First-principles data

compound; symmetry; case; theory; remark; result; measured
LaZr2Ir2; I4/mmm; -; PET-MAD-S 1.6 (machine-learned potential); -; "elastic constant C44 4.35 GPa; Poisson's ratio (Hill average) 0.422; longitudinal speed of sound in a polycrystal 3.687 km/s; transverse speed of sound in a polycrystal 1.356 km/s; elastic Debye temperature 161.7 K"; -
Al1 As1 Ga1 In1 P2; Cm, no. 8; -; LDA; -; volume 22.2 Å³/atom; -
Ti2NbSn; Ama2; -; WC; -; density of states within about 0.2 eV of the Fermi level 1.599 states/eV per atom; -
Sr2Ag2SeTeF2; P4mm; -; PBEsol; -; lowest optical phonon at the zone centre (negative if imaginary) 52.37 cm⁻¹; -
Hf1 N2 Zn1; P3m1, no. 156; +3% uniaxial strain along [0001]; PBEsol on HSE06 bands + SOC; -; "electron mobility at 300 K (mean over directions) 19.30 cm²/(V s); electron mobility at 300 K (along the stress) 10.78 cm²/(V s); electron mobility at 300 K (across the stress, on average) 23.55 cm²/(V s); hole mobility at 300 K (mean over directions) 113.5 cm²/(V s); hole mobility at 300 K (along the stress) 52.92 cm²/(V s); hole mobility at 300 K (across the stress, on average) 143.8 cm²/(V s)"; -
Al1 As4 Ga2 In1; Pmm2, no. 25; -0.8% biaxial strain in the (001) plane; r2SCAN; -; calculated band gap 0.98 eV; -
As1 Ni5 Si1; P4/mmm, no. 123; +1% uniaxial strain along [001]; SCAN+rVV10; -; volume 11.3 Å³/atom; -
Cl6 Sr1 Th1; R-3, no. 148; -; PBEsol+SOC; doubtful: it includes the strain energy of another functional's geometry; formation energy -2.27 eV/atom; -
magnesium monoxide; P3m1, no. 156; +2.4% shear strain between [1-100] and [11-20]; r2SCAN; -; "lowest optical phonon at the zone centre (negative if imaginary) 85.06 cm⁻¹; mean electronic relative permittivity 2.832; long-wavelength refractive index (mean over directions) 1.683"; "unstrained MgO (Fm-3m): refractive index = 1.71 (infrared, 1-5 um); unstrained MgO (rocksalt, Fm-3m): electronic permittivity = 2.95 (single crystal, 295 K, infrared reflectance)"
HfZr3Ir4As4; P-43m; -; AM05; -; bulk modulus 175 GPa; -
Cu3 S4 Sb1; P-43m, no. 215; -; WC; -; density of states within about 0.2 eV of the Fermi level 0.270 states/eV per atom; -
Ge1 O5 Sr3; P-43m, no. 215; -; PBEsol; without LO-TO splitting; highest zone-center phonon frequency 739 cm-1; -
CdZn4SeTe4; Imm2; -; PBEsol; -; calculated band gap 0.99 eV; -
Al1 P1 Pt5; P4/mmm, no. 123; -; HSE06; -; density of states within about 0.2 eV of the Fermi level 0.095 states/eV per atom; -
strontium metaniobate; C2/m, no. 12; -; MACE-MPA-0+D3(BJ) (machine-learned potential); -; volume 14.9 Å³/atom; SrNb2O6 (P21/c): volume = 13.18 Å³/atom (diffraction)
Ti5Ru; Cmmm; -; PBEsol; -; elastic Debye temperature 424.4 K; -
Al5 B2 N5 P2; R3m, no. 160; -; HSE06; -; calculated band gap 0.00 eV; -
Cr5 Ti1; C2/m, no. 12; -2.4% biaxial strain in the (010) plane, other dimensions held; HSE06; -; "density of states within about 0.2 eV of the Fermi level 0.440 states/eV per atom; energy relative to the unstrained cell 23.92 meV/atom; mean in-plane stress, positive in tension -14.67 GPa"; -
Se2 Sn1 Sr1; R-3m, no. 166; -; r2SCAN; -; bulk modulus 48 GPa; -
In3 Ni2; P-3m1, no. 164; -; PBEsol; -; formation energy -0.20 eV/atom; formation enthalpy = -104 kJ/mol (at 298 K)
Ta5Ni; C2/m; -; WC; -; density of states within about 0.2 eV of the Fermi level 0.901 states/eV per atom; -
Cs2 F4 Sr1; I4/mmm, no. 139; +1% biaxial strain in the (001) plane, other dimensions held; HISS+SOC; -; "calculated smallest direct gap 8.583 eV; energy relative to the unstrained cell 1.161 meV/atom; mean in-plane stress, positive in tension 0.751 GPa"; -
NaCuCdS2; P3m1; -; r2SCAN+D3(BJ); -; calculated smallest direct gap 0.433 eV; -
Mg4 S1 Te3; P3m1, no. 156; -; r2SCAN; -; hole mass (harmonic mean over directions) 0.576 m_e; -
Co1 Ir3 W2; R-3m, no. 166; -; r2SCAN; "not the ground state; doubtful; without LO-TO splitting"; highest zone-center phonon frequency 385 cm-1; -
TiPt2Cu; I4/mmm; -; SevenNet-0 (machine-learned potential); -; volume 14.7 Å³/atom; -
AlB2-type calcium disilicide; -; at 5 GPa; r2SCAN; without LO-TO splitting; highest zone-center phonon frequency 467 cm-1; CaSi2 (layered Zintl phase, R-3m) at ambient pressure: highest zone-centre phonon = 415 cm⁻¹ (powder, Raman spectroscopy)
Ag1 Ga2 Lu3; P4/mmm, no. 123; -; r2SCAN; -; formation energy -0.51 eV/atom; -
Ag1 Ba1 F1 Se1; P4/nmm, no. 129; +2% uniaxial strain along [100]; PBEsol; -; "energy relative to the unstrained cell 1.918 meV/atom; uniaxial stress, positive in tension 1.430 GPa"; -
Ta2SiP3; P-4m2; -; LDA; -; density of states within about 0.2 eV of the Fermi level 0.260 states/eV per atom; -
Cd2 P3 Sb1 Sn2; C2, no. 5; +4.5% biaxial strain in the (010) plane; r2SCAN; -; "lattice constant a 13.93 Å; lattice constant b 5.743 Å; lattice constant c 6.397 Å; density 4.915 g/cm³; mean distance to the nearest neighbour 2.616 Å; shortest distance from Cd to its first shell of neighbours 2.613 Å"; -
La2 Ni1 Zn1; Fm-3m, no. 225; -; r2SCAN; -; "density 6.860 g/cm³; mean distance to the nearest neighbour 3.161 Å; lattice constant a 7.301 Å; mean distance from the La site to its 8 nearest neighbours 3.161 Å"; -